PET-OMat-S (machine-learned potential) run on MgCdHg4Te6 [#156] finished: V/N = 36.5 Å³ per atom
GFN1-xTB (tight binding) run on Ga8P4As3Sb [#156] finished: V/N = 23.8 Å³ per atom
EAM (force field) run on MoNi3 [#166] finished: V/N = 12.4 Å³ per atom [observed: MoNi3 (Pmmn): volume = 11.90 Å³/atom (diffraction)]
r²SCAN run on MnO [#36], -2% isotropic strain within the (001) plane finished: V/N = 12.6 Å³ per atom [observed: unstrained MnO (Fm-3m): volume = 10.96 Å³/atom (diffraction)]